SrRuO3 in I4/mcm, +2.4% biaxial strain in the (100) plane by DFT-PBEsol → mean atomic volume 12.2 Å³/atom; vs experiment: unstrained SrRuO3 (Pnma): volume 12.08 Å³/atom (diffraction)
C14H8S6 in P21/c, monoclinic, at 3 GPa by r2SCAN+D3(BJ) → distance from C to its farthest first-shell neighbor 1.431 Å, volume change -13.26 %
TaMo2Si2C5 in P3m1 by DFT (LDA) (remark: doubtful: it includes the strain energy of another functional's geometry) → ΔE_f 0.16 eV atom⁻¹
Ag2Ta in Immm, orthorhombic by hybrid DFT (HSE06) → ΔE_f 0.43 eV atom⁻¹
Cu2PdCo2 in C2/m, monoclinic by PET-OMat-S (machine-learned potential) (remark: without LO-TO splitting) → ω_max(Γ) 250 1/cm
β-berlinite (AlPO4), biaxial ε_∥ = +2%, (0001) plane by DFT (r2SCAN) (remark: doubtful) → direction-averaged hole mass m_h (harmonic mean) 2.857 m0, total energy per atom referenced to zero strain 3.917 meV per atom
Co2NbSi in Fm-3m, cubic by MACE-MPA-0 (machine-learned potential) → single-crystal elastic constant C11 247.5 GPa, single-crystal elastic constant C12 267.5 GPa, single-crystal elastic constant C44 21.25 GPa
Pd2Ru3Ta3 in Pmmm, orthorhombic, biaxial ε_∥ = -1.5%, (100) plane by TPSS → calculated energy gap 0.00 eV
Zn3CoCa in Pm-3m, cubic, at 15 GPa by mBEEF → mean density of states in a window of roughly ±0.2 eV centred on E_F 0.357 states/eV per atom
Ti2ZnGa3 in Cmmm, -1.5% uniaxial strain along [100] by DFT-PBEsol → mean atomic volume 14.8 Å³/atom
Tl2SnF6 in Fm-3m by PET-MAD-S 1.6 (machine-learned potential) → mean atomic volume 18.2 Å³/atom
Nb5Se4 in I4/m by DFT (r2SCAN) → lattice parameter a 9.945 Å, c-axis lattice parameter 3.448 Å, ρ_calc 7.600 g/cc, average nearest-neighbor distance ⟨d_NN⟩ 2.639 Å, shortest Nb nearest-neighbour distance 2.612 Å, distance from Nb to its farthest first-shell neighbor 2.885 Å; vs experiment: a = 9.868, c = 3.447 Å (Ti5Te4 type, single crystal, single-crystal X-ray diffraction)
SnNbS2Se2 in R3m, rhombohedral, at 3 GPa by mBEEF → mean density of states in a window of roughly ±0.2 eV centred on E_F 0.641 states/eV per atom
NaClF in I4/mmm, tetragonal, biaxial ε_∥ = +1.6%, (110) plane by DFT (r2SCAN) → electron effective mass 1.14 m0
Co6Ta7 μ phase, +1% [0001] uniaxial strain by DFT (r2SCAN) → lattice parameter a 4.921 Å, c-axis lattice parameter 26.30 Å, ρ_calc 14.63 g/cc, average nearest-neighbor distance ⟨d_NN⟩ 2.548 Å, shortest Co nearest-neighbour distance 2.405 Å, distance from Co to its farthest first-shell neighbor 3.006 Å
Hg2CdMgSe4 in P3m1, trigonal by DFT (r2SCAN) → ΔE_f -0.67 eV atom⁻¹